C10H4Br2N4S4 (P21/c): theory against experiment

Volume: calculated: r2SCAN+D4 15.09 Å³/atom; DFT-LDA 13.83 Å³/atom; rVV10 14.94 Å³/atom; r2SCAN+rVV10 14.78 Å³/atom; r2SCAN+D3(BJ) 14.82 Å³/atom; HSE06+D3(BJ) 14.99 Å³/atom | lab: 15.41 Å³/atom (296 K, diffraction)